Simulation summary

compound & space group & case & measured & functional & remark & ρ(300 K) [μΩ-cm] \\
\hline
MgScCu & Cmcm & same cell size and shape as MgScPt & - & DFT (r2SCAN) & - & 24 \\
Pd$_{2}$InAl & P4/mmm & - & - & DFT (r2SCAN) & - & 9 \\
Ta$_{3}$Ru & P4/mmm & - & - & DFT (r2SCAN) & - & 8 \\
MgTa$_{2}$C & R3m & - & - & DFT-PBEsol & - & 42 \\
VTaP2 & P-3m1 & - & - & DFT-PBEsol & - & 29 \\
NbMo & Cmmm & - & - & DFT (r2SCAN) & - & 5 \\
Cu$_{2}$Al$_{7}$ & P$\bar{3}$1m & same cell size and shape as Ag$_{2}$Al$_{7}$ & - & DFT (r2SCAN) & doubtful & 8 \\
Ti$_{3}$C$_{2}$ & C2/m & - & - & DFT-PBEsol & - & 16 \\
V$_{6}$PtCd & Pm$\bar{3}$ & same cell size and shape as V$_{6}$PtIn & - & DFT-PBEsol & doubtful & 118 \\
W$_{5}$Nb$_{3}$ & P$\bar{4}$m2 & same cell size and shape as W$_{5}$Mo$_{3}$ & - & DFT (r2SCAN) & - & 41 \\
AlTiPt$_{6}$ & P4/mmm & same cell size and shape as MgTiPt$_{6}$ & - & DFT (r2SCAN) & - & 33 \\
NbTi$_{3}$Si$_{2}$Ge$_{2}$ & Pm & - & - & DFT (r2SCAN) & - & 36 \\
Mg4ZrAg & P4/mmm & - & - & DFT-PBEsol & doubtful & 14 \\
Mo$_{3}$Rh$_{2}$Pt & P4/mmm & same cell size and shape as V$_{3}$Rh$_{2}$Pt & - & DFT (r2SCAN) & - & 10 \\
Y2SiSe & P4/mmm & - & - & DFT-PBEsol & - & 18 \\
Ru$_{7}$Ir & Cmm2 & - & - & DFT (r2SCAN) & - & 8 \\
NbAl & P6$_{3}$/mmc & - & - & DFT (r2SCAN) & - & 18 \\
Ti$_{2}$TaMo$_{3}$ & P3m1 & - & - & DFT-PBEsol & - & 24 \\
TiTa2Mo6 & P-31m & - & - & DFT-PBEsol & - & 7 \\
Ca$_{2}$RhZn$_{3}$ & R$\bar{3}$m & - & - & DFT (r2SCAN) & - & 27 \\
MgRuCoSi & F-43m & - & - & DFT-PBEsol & - & 6 \\
Si$_{4}$C$_{3}$Ge & P$\bar{4}$3m & ε$_{biax}$ = +3% in the (001) plane, all other strains zero & - & DFT-PBEsol & doubtful & 47 \\
TaNbRu$_{4}$Rh$_{2}$ & P4/mmm & - & - & DFT (r2SCAN) & - & 14 \\
CuAl$_{4}$Si & I4$_{1}$/amd & - & - & DFT (r2SCAN) & - & 13 \\
orthorhombic RuB$_{2}$ & - & - & resistivity 22.5 μΩ cm (orthorhombic layered, puckered boron honeycomb, 315 K, electrical transport) & DFT (r2SCAN) & - & 29 \\
Ti$_{2}$GaN & R3m & - & - & DFT (r2SCAN) & - & 23 \\
NbAl$_{5}$ & R$\bar{3}$c & - & - & DFT-PBEsol & - & 14 \\
TaZrCN & Pmm2 & - & - & DFT (r2SCAN) & - & 28 \\
AgY$_{4}$Ga$_{3}$ & P4/mmm & - & - & DFT (r2SCAN) & - & 45 \\
ScAgSn & P$\bar{6}$m2 & - & - & DFT-PBEsol & doubtful & 41 \\
HfIrAu2 & P4/mmm & - & - & DFT (r2SCAN) & - & 36 \\
BaCa & P6$_{3}$/mmc & same cell size and shape as BaSr & - & DFT (r2SCAN) & - & 67 \\